Compound, Symmetry, System, Method, Remark, Result, expt.
ordered Mo₀.₇₅W₀.₂₅GeSi, "I4mm, #107", -, PET-OMat-S (machine-learned potential), -, C44 144.9 GPa; ω_max(Γ) of the simulation cell 356.1 cm^-1; formation energy referenced to the I4mm phases of WGeSi and MoGeSi -0.612 meV atom⁻¹, -
ordered Mg₀.₂₅Cd₀.₅Zn₀.₂₅Te₀.₅Se₀.₅, "P1, #1", -, GGA-PBE, -, cell volume per atom 31 A^3/atom, -
ordered Ge₀.₇₅Si₀.₂₅, "R3m, #160", "antimony substituting for silicon, site fraction 1/7", GGA-PBE, doubtful: it includes the strain energy of another functional's geometry, substitution energy 0.7 eV, -
ordered Cd₀.₅Zn₀.₅Se, "R3m, #160", "(11-20) face, 8.1-Å-thick slab", HSE06@PBE, -, theoretical lowest direct bandgap 2.552 eV, "bulk Cd0.5Zn0.5Se (alloy, F-43m): band gap = 2.1 eV (experimental value quoted from Adachi's 2009 compilation)"
α-quartz GeO₂, -, -, MS2, doubtful: it includes the strain energy of another functional's geometry, E_f -1.6 eV per atom, "formation enthalpy = -551 kJ/mol (hexagonal, 298 K)"
Ga₃PAs₂, "Imm2, #44", -, GGA-PBE, -, E_f -0.4 eV per atom, -
Hf₂S, "P6₃/mmc, #194", "(10-10) face, 5.8-Å-thick slab", GGA-PBEsol, -, N(E) within ~0.2 eV of EF 1.207 states/eV per atom, -
Fe₂PCl, -, sheet, GGA-PBEsol, "doubtful: differences from other cells or methods may come from unequal k-meshes, smearings or other settings", maximum local spin moment 2.158 μ_B, -
ordered Ba₂Hg₀.₅Cd₀.₅Sn, "R-3m, #166", "(10-10) face, 5.2-Å-thick slab", GGA-PBE, -, surface formation energy 0.5 J/m^2, -
Y2GeSiO7, Cm, -, GGA-PBE, -, "a-axis lattice constant 6.981 angstrom; lattice constant b 9.151 angstrom; c-axis length 4.894 angstrom; mass per unit volume 4.245 g/cm^3; mean distance to the closest neighbouring atom 1.795 angstrom; ∠(a, c) of the conventional cell 102.2 °", -
ordered CoGe₀.₂₅Si₀.₇₅, "R3, #146", "nickel substituting for cobalt (next to 6 Co, 1 Ge and 6 Si), site fraction 1/16", GGA-PBE, doubtful: it includes the strain energy of another functional's geometry, substitution energy 0.1 eV, -
Li₂Mg₄CoAu, "R-3m, #166", "(11-20) face, 6.8-Å-thick slab", GGA-PBEsol, -, N(E) within ~0.2 eV of EF 0.633 states/eV per atom, -
ordered Hf₀.₅Ti₀.₅VO₄, "C222, #21", -, GGA-PBE, doubtful: it includes the strain energy of another functional's geometry, E_f -2.8 eV per atom, -
AlGaS₂Te, "Imm2, #44", -, AM05, -, theoretical largest energy gap near the Fermi level 1.979 eV; theoretical occupied-unoccupied gap 1.979 eV, -
LaTa₃O₉, "C2/m, #12", "chlorine substituting for oxygen (site 2 of 7), site fraction 1/18", GGA-PBEsol, -, a-axis lattice constant 16.63 angstrom; lattice constant b 5.537 angstrom; c-axis length 9.868 angstrom; mean distance between the dopant and its 2 nearest neighbours 2.426 angstrom; volume change per atom 3.252 %, -
BaSnGe₂, "Cmcm, #63", "(001) face, 5.2-Å-thick slab", LDA, -, mean distance to the closest neighbouring atom 2.825 angstrom; slab thickness between the outermost nuclei 2.814 angstrom; minimum interatomic distance 2.634 angstrom, -